Compound	Space group	Case	Functional	Remark	Result	experiment
In2MgS4	No. 91	temperature: 300	r2SCAN+rVV10	-	lattice contribution to the thermal conductivity at 300 K, maximized over direction (Boltzmann equation, r2SCAN functional) 6.19 W/mK; κL (avg., isotopically pure, 300 K, r2SCAN-BTE) 5.65 W/mK; relative weight of four-phonon processes in the scattering of heat-conducting phonons at 300 K from r2SCAN with van der Waals interactions 6.43 %; κ-weighted median phonon MFP (r2SCAN, BTE, 300 K) 203.7 nm; a-axis lattice thermal conductivity at 300 K (r2SCAN, phonon BTE) 5.37 W/mK; b-axis lattice thermal conductivity at 300 K from the Boltzmann transport equation with r2SCAN 5.37 W/mK	-
Ni9Fe2Sb	No. 164	-	r2SCAN	-	net magnetization 1.0 μ_B/atom	-
CoOs	Pmma	-	r2SCAN	-	rigidity modulus 155 GPa; Young's modulus 397 GPa	-
W4Nb3La7O30	No. 2	-	r2SCAN with independent particles and HSE06's gap, at 589 nm	-	birefringence Δn at 589 nm for a photon energy below the direct gap 0.149; refractive index n at 589 nm (below the direct band gap) 2.21	-
ZrNb2Pd9	I4/mmm	-	r2SCAN	-	net magnetization 0.0 μ_B/atom	-
Sr2ZnSbP	Cmc21	(021) surface	r2SCAN+rVV10	-	surface energy σ 0.7 J m⁻²	-
CrNaF4	No. 14	-	r2SCAN+U	-	crystal density 3.37 g/cm^3; signed distance to the hull of all other phases (positive above) -8 meV/atom	-
one-third collapsed orthorhombic Ni2SrP2 (001)	-	treated as non-magnetic	r2SCAN	-	vacuum work function 1.6 eV	-
V3SCl7	No. 156	-	HSE06	-	calculated energy gap 2.3 eV	-
Sn2Au2Ba (112)	No. 129	-	r2SCAN	-	surface energy σ 0.6 J m⁻²	-
Ga4Pr9	No. 87	-	r2SCAN	-	E_f -0.4 eV per atom	-
RbLaFe4As4	P4/mmm	-	r2SCAN+DMFT at 600 K with no U on the anions and a fixed double counting	-	DMFT luminous transmittance of a 10 nm thick metallic film 41 %; paramagnetic gap from the DMFT optics calculation 0.0 eV; DMFT optical spectral weight below 0.5 eV relative to band theory 99 %; α_DMFT(λ = 5000 nm) 16.9 per μm; DMFT reflectance at 5000 nm 74 %; DMFT solar absorptance of a flat surface 52.7 %	-
shirokshinite (K0.5Na0.5MgSi2O5F)	-	-	derived from AMSET without the carriers' screening of phonons (r2SCAN's bands fitted to HSE06's, with spin-orbit coupling), and from the phonons' Boltzmann equation (r2SCAN)	-	ZT_max (n-type, T = 600 K, κph scaled from 300 K) 0.0163	-
ordered Hg0.5Zn0.5Te0.75S0.25	No. 5	-	strained cells' stresses (r2SCAN+rVV10)	-	P-wave modulus M as provided to AMSET 77 GPa	-
Mn2CaGe2	No. 139	-	r2SCAN	-	maximum magnetic moment on an individual atom 3.68 μB; volume magnetization μ0M 0.00 T; modulus of the electron spin polarization P(EF) 0.00 %; energy of the lowest non-ferromagnetic order relative to the ferromagnetic state -186 meV per magnetic atom	ordered moment 2.7 μB (for Mn, roughly, at 2 K, by neutron diffraction)
NiRe	No. 123	-	r2SCAN+DMFT at 600 K with a fixed double counting	with mostly assumed scattering	electronic contribution to the thermal conductivity of the paramagnetic phase at 600 K (DMFT) 115.7 W/mK	-
InZnAgTe3	No. 8	-	HSE06	-	HSE06 maximum zone-center phonon frequency without the non-analytical term correction 184 cm^-1; HSE06 integrated intensity of the strongest infrared band 147 km/mol per formula unit; total IR intensity per unit volume (HSE06) 3.79 km/mol per Å³; HSE06 intensity of the strongest IR band as a share of the total IR intensity 20 %	-
Cu8Si	No. 139	-	linear response in r2SCAN	-	electron-phonon interaction constant λ 0.24	-
FeB-type HfB (210)	No. 62	-	PBEsol	-	surface energy σ 2.8 J m⁻²	-
PtZnO3	No. 161	-	r2SCAN+rVV10	-	V/N 10 Å³/atom	-
CrCaBaF7 (110)	No. 14	-	r2SCAN+U	-	surface energy σ 0.5 J m⁻²	-
Fe3ZrGe2	No. 59	wavelength: 633, thickness: 10	r2SCAN, for the best-conducting or the mean polarisation	above a zero of ε1 at 1.32 eV that is too damped to count	lowest plasmon energy for the most conductive or the average polarisation 18.43 eV	-
AgRbPS3	No. 2	-	r2SCAN	-	rigidity modulus 6 GPa; Young's modulus 15 GPa	-
C14 Fe2Nb	-	-	r2SCAN+DMFT at 600 K with a fixed double counting	-	relative change in resistivity for a tenfold reduction in the assumed scattering rate 43 %; electronic contribution to the thermal conductivity of the paramagnetic phase at 600 K (DMFT) 19.7 W/mK	-